With rVV10, we obtain for ditin trisulfide [P3̄m1] a density of states within about 0.2 eV of the Fermi level of 0.406 states/eV per atom.
With PET-OMAD-S (machine-learned potential), we obtain for Cd1 Mg1 S1 Te3 Zn2 [Cm] a shear modulus (Hill average) of 17.76 GPa, a Young's modulus (Hill average) of 47.26 GPa, a highest zone-centre vibration of the computed cell of 316.7 cm⁻¹, an energy of mixing from MgCdZn2S4 and MgCdZn2Te4 in the P-42m structure of 30.80 meV/atom, a Poisson's ratio (Hill average) of 0.330 and a longitudinal speed of sound in a polycrystal of 3.733 km/s.
With PET-OMat-S (machine-learned potential), we obtain for K2 S2 Te1 [Cmc2₁] a lowest optical phonon at the zone centre (negative if imaginary) of 46.36 cm⁻¹.
With DFT (r2SCAN), we obtain for Cu3 Ga2 O6 Sc1 [C2/m] a volume of 11.6 Å³ per atom.
Calculations on PtSnS [Pca21] with PET-MAD-S 1.6 (machine-learned potential) yield a formation energy of -0.67 eV per atom.
With DFT (PBEsol), we obtain for RuPt2 [Cmcm] a volume of 14.5 Å³ per atom.
With DFT (PBEsol), we obtain for Ge2 O8 Ta1 Y1 [I4̄m2] a volume of 11.8 Å³ per atom.
Calculations on TaCu6Al [P4/mmm] (on the lattice of TaPd6Al) with DFT (PBEsol) yield a density of states within about 0.2 eV of the Fermi level of 0.667 states/eV per atom.
Calculations on Sc2GaN3 [C2/c] with hybrid DFT (HSE06) yield a calculated band gap of 2.07 eV.
Calculations on Ag1 Ge1 S2 Se1 [C2/m] (+3% (001) biaxial strain) with rVV10 (remark: without LO-TO splitting) yield a highest zone-center phonon frequency of 362 cm⁻¹.
With MACE-MPA-0 (machine-learned potential), we obtain for IrPt4 [I4/m] (+2% uniaxial strain along [110]) a volume of 15.4 Å³ per atom.
With optB86b-vdW, we obtain for hexagonal dipalladium silicide a calculated band gap of 0.00 eV. As measured, it has a band gap of 0 eV (a metal, no gap).
Calculations on Li1 O4 Sc1 Zn2 [I4̄2m] with optB88-vdW yield a lowest optical phonon at the zone centre (negative if imaginary) of 152.6 cm⁻¹.
With TM, we obtain for Cl1 Fr1 I2 K2 [Cm] a formation energy of -1.78 eV per atom.
With DFT (r2SCAN), we obtain for C1 Hf1 Nb1 Sn1 [P6₃mc] a volume of 16.5 Å³ per atom.
Calculations on Cl8 Hg2 Pd1 Rb2 [C2/m] with DFT (r2SCAN) yield a static dielectric constant of 7.6.
Calculations on RaAs2O6 [P-31m] with DFT (r2SCAN) yield a lowest optical phonon at the zone centre (negative if imaginary) of 81.43 cm⁻¹, a mean electronic relative permittivity of 3.322, a long-wavelength refractive index (mean over directions) of 1.823 and a birefringence (extraordinary less ordinary index) of -0.093.
Calculations on wurtzite BAs [P63mc] (at 12 GPa) with GLLB-SC yield a calculated smallest direct gap of 2.924 eV. Measurements on BAs (zinc blende, F-43m) at ambient pressure find a smallest direct gap of 4.12 eV (300 K, spectroscopic ellipsometry).
Calculations on Cd3 Se1 Te2 [Cm] with DFT (r2SCAN) yield a calculated band gap of 0.90 eV.
With DFT (r2SCAN), we obtain for Ge1 Ir3 [I4/mcm] (cell parameters taken from Ir₃Si) a mean distance to the nearest neighbour of 2.488 Å and a mean distance from the Ge site to its 8 nearest neighbours of 2.534 Å.
Calculations on Se1 Sn1 Te3 Zn3 [P4/mmm] with DFT (r2SCAN) yield a formation energy of -0.25 eV per atom.
Calculations on Co1 Ni5 Ru4 [P2/m] with PBEsol+SOC yield a density of states within about 0.4 eV of the Fermi level of 1.396 states/eV per atom, a largest spin moment on one atom of 1.761 μB, a largest orbital moment on one atom, in size of 0.087 μB and an energy of mixing from Ru2Co3 and Ru2Ni3 in the R-3m structure of 3.672 meV/atom.
With r²SCAN+D3(BJ), we obtain for Hf1 S6 Ti1 [Pm] a mean distance from Hf to its 8 nearest neighbours of 2.599 Å and a mean distance from Ti to its 8 nearest neighbours of 2.538 Å.
With DD-r²SCANH, we obtain for Au1 Ba2 O6 Y1 [Fm3̄m] a calculated smallest direct gap of 3.773 eV.